When ordered In<sub>0.5</sub>Al<sub>0.5</sub>P [P3m1, #156] is calculated with r2SCAN+rVV10, the electron effective mass is 0.36 m_0. When gray tin (elemental tin) (+0.75% (110) biaxial strain) is calculated with PET-OMAD-S (machine-learned potential), the atomic volume is 35 Å3/atom. In experiments on unstrained Sn (Fd-3m), the volume is 34.19 Å³/atom (diffraction). We ran PBEsol on rock-salt strontium monoselenide [Fm-3m, #225] and found that its atomic volume is 30 Å3/atom. As measured, it has a volume of 30.23 Å³/atom (diffraction). When defect chalcopyrite cadmium gallium sulfide (under 6 GPa) is calculated with HSE03, the calculated E<sub>gap</sub> is 3.3 eV. When CdGa2S4 (I-4) at ambient pressure is measured, the band gap is 3.44 eV (single crystal, photoelectric measurements). When AlBPSb [P3m1, #156] (under 3 GPa) is calculated with PBEsol, the relative change in volume ΔV/V<sub>0</sub> is -3.045 %. When β-brass (CuZn) [Pm-3m] (-1% biaxial strain in the (111) plane) is calculated with PBEsol, the average DOS within approximately ±0.2 eV of the Fermi level is 0.242 states/eV per atom, the mean Fermi velocity ⟨v<sub>F</sub>⟩ is 13.41 10⁵ m/s, the direction-averaged Drude plasma frequency is 9.775 eV, the free-carrier plasma energy in the ab plane is 9.789 eV, the free-carrier plasma energy in the c direction is 9.746 eV and the directionally averaged resistivity–mean free path product is 7.001 10⁻¹⁶ Ω m². We ran PET-OMat-S (machine-learned potential) on δ-titanium(II) hydride [Fm-3m, #225] and found that its atomic volume is 7 Å3/atom. As measured, TiH2 (Fm-3m) has a volume of 7.42 Å³/atom (diffraction). When ordered Mg<sub>0.5</sub>Zn<sub>0.5</sub>O [P-6m2, #187] is calculated with PBEsol, the Debye temperature (elastic) is 506.1 K. When B2 MgPd (-1% (001) biaxial strain) is calculated with LDA, the average DOS within approximately ±0.2 eV of the Fermi level is 0.405 states/eV per atom. We ran rigid-ion Morse (force field) on Mg2TiSiO6 [R3] and found that its G<sub>VRH</sub> is 79.08 GPa, its Hill-averaged Young's modulus is 206.5 GPa, its highest Γ-point phonon frequency of the simulation cell is 857.1 cm^-1, its ΔE<sub>mix</sub> vs. R-3 MgTiO<sub>3</sub> and R-3 MgSiO<sub>3</sub> is 18.79 meV per atom, its ν<sub>VRH</sub> is 0.306 and its polycrystalline longitudinal sound velocity is 8.742 km/s. We ran EAM (force field) on β′-MgAg (+0.8% (110) biaxial strain) and found that its atomic volume is 20 Å3/atom. Experiment gives unstrained MgAg (Pm-3m) a volume of 18.16 Å³/atom (diffraction). When ordered AlAs<sub>0.25</sub>P<sub>0.75</sub> [P-4m2, #115] is calculated with rSCAN, the calculated minimum direct band gap is 1.822 eV. When MoSiC<sub>2</sub> [P-4m2, #115] is calculated with SevenNet-0 (machine-learned potential), the G<sub>VRH</sub> is 36.67 GPa, the Hill-averaged Young's modulus is 103.3 GPa, the C11 is 305.8 GPa, the C12 is 98.22 GPa, the C13 is 164.8 GPa and the C33 is 222.6 GPa. We ran PBEsol on Zr<sub>2</sub>TaHfN<sub>4</sub> [P-6m2, #187] and found that its minimum optical phonon frequency ω<sub>min</sub> at the Γ point (imaginary modes negative) is 88.52 cm^-1, its phonon-limited basal-plane resistivity at 300 K is 72.69 μΩ-cm, its c-axis resistivity due to electron-phonon scattering at 300 K is 11.62 μΩ-cm, its electron-phonon coupling constant λ is 0.448 and its electron mean free path at 300 K is 5.886 nm. We ran PET-OMat-S+D3(BJ) (machine-learned potential) on NaNbS<sub>2</sub> [P6<sub>3</sub>/mmc, #194] ([0001] axis strained uniaxially by -1%) and found that its average lattice thermal conductivity at 300 K is 14.16 W/mK, its phonon thermal conductivity κ<sub>ph</sub> in the plane normal to c at 300 K is 17.63 W/mK, its lattice contribution to the c-axis thermal conductivity at 300 K is 7.236 W/mK and its directionally averaged lattice thermal conductivity at 300 K without isotope scattering is 14.24 W/mK. We ran PBEsol on HSE06 bands + spin-orbit coupling on wurtzite indium mononitride ([11-20] axis strained uniaxially by +2.4%) and found that its spherically averaged electron mobility μ<sub>n</sub> (300 K) is 4917 cm²/(V s), its electron mobility along the stress direction at 300 K is 5028 cm²/(V s), its electron mobility μ<sub>e</sub> at 300 K averaged over directions normal to the stress axis is 4862 cm²/(V s), its isotropically averaged hole mobility (T = 300 K) is 81.53 cm²/(V s) and its mean transverse hole mobility μ<sub>h</sub> (⊥ loading axis, T = 300 K) is 97.34 cm²/(V s). Experimentally, unstrained InN (wurtzite, P63mc) has an electron mobility of 3200 cm²/(V s) and a hole mobility of 30 cm²/(V s) (300 K). We ran EAM (force field) on TiAg<sub>2</sub>Al [P4mm, #99] and found that its incompressibility is 87 GPa. We ran PBEsol on L12 YPt<sub>3</sub> [Pm-3m, #221] (+2% (001) biaxial strain) and found that its product of resistivity and electron mean free path in the ab plane is 10.60 10⁻¹⁶ Ω m², its ρ × λ parallel to the c axis is 10.15 10⁻¹⁶ Ω m², its strain energy E<sub>s</sub> is 10.54 meV per atom and its avg. in-plane stress (+ = tension) is 4.756 GPa. We ran PBE0 on argutite (germanium(IV) oxide) (+0.5% (001) biaxial strain) and found that its calculated minimum direct band gap is 4.281 eV. Experiment gives unstrained GeO2 (rutile, P42/mnm) a band gap of 4.68 eV (10 K, optical absorption). When rock-salt NaCl [Fm-3m] is calculated with PBEsol, the lattice parameter a is 5.594 Å, the ρ is 2.217 g cm⁻³, the mean NN distance is 2.797 Å and the average distance from Na to its 6 nearest neighbors is 2.797 Å. As measured, NaCl (Fm-3m) has a = 5.638 Å (rock salt) and a density of 2.17 g/cm³ (halite, 298 K). We ran PBEsol on TaGa3 [I4/mmm] and found that its atomic volume is 15 Å3/atom. As measured, TaGa3 (I4/mmm) has a volume of 16.05 Å³/atom (diffraction). We ran PET-OMAD-S (machine-learned potential) on Zn3CdTe4 [P-43m] and found that its G<sub>VRH</sub> is 21.72 GPa, its Hill-averaged Young's modulus is 56.52 GPa, its highest Γ-point phonon frequency of the simulation cell is 179.5 cm^-1, its ΔE<sub>mix</sub> vs. F-43m CdTe and F-43m ZnTe is 9.249 meV per atom, its ν<sub>VRH</sub> is 0.301 and its polycrystalline longitudinal sound velocity is 3.640 km/s. We ran PET-OMat-S+D3(BJ) (machine-learned potential) on GaAl2SbP2 [P3m1] and found that its atomic volume is 23 Å3/atom. When Cu3Au-type PdCu<sub>3</sub> (+1.6% (001) biaxial strain) is calculated with CHGNet 0.3.0 (machine-learned potential) (remark: without LO-TO splitting), the top zone-centre optical mode is 191 cm^-1. When γ-titanium monoaluminide [P4/mmm, #123] (under 4 GPa) is calculated with PBEsol, the C13 is 106.6 GPa, the C33 is 189.5 GPa, the C44 is 131.7 GPa, the ν<sub>VRH</sub> is 0.267, the polycrystalline longitudinal sound velocity is 7.611 km/s and the polycrystalline shear wave velocity is 4.293 km/s. Experiment gives TiAl (γ, P4/mmm) at ambient pressure a Poisson's ratio of 0.238. When ZrWAlC [P6<sub>3</sub>mc, #186] is calculated with PBEsol, the E<sub>form</sub> is -0.4 eV per atom. When TaVN [P3m1, #156] (in the TaVC lattice) is calculated with PBEsol, the calculated E<sub>gap</sub> is 0.0 eV. We ran LDA on cubic perovskite potassium magnesium trichloride and found that its calculated minimum direct band gap is 4.637 eV. We ran HSE06@PBE on CuPt-ordered In<sub>0.5</sub>Ga<sub>0.5</sub>P and found that its calculated minimum direct band gap is 1.453 eV. Experiment gives In0.5Ga0.5P (R3m) a band gap of 1.8 eV (CuPt-ordered, 298 K, approximate, spontaneously ordered sample). When zinc-blende ZnSe [F-43m] (+2% biaxial strain in the (111) plane, other dimensions held) is calculated with PBEsol, the mean NN distance is 2.459 Å, the minimum distance from Zn to its nearest neighbors is 2.459 Å and the longest Zn bond length in the first coordination shell is 2.475 Å. We ran MACE-MPA-0 (machine-learned potential) on rock-salt cadmium(II) telluride [Fm-3m, #225] and found that its energy difference ΔE with respect to the wurtzite phase is 179.9 meV per atom. When caesium auride (CsAu) [Pm-3m, #221] (+1.2% (110) biaxial strain) is calculated with TASK (remark: doubtful), the electron effective mass is 0.28 m_0.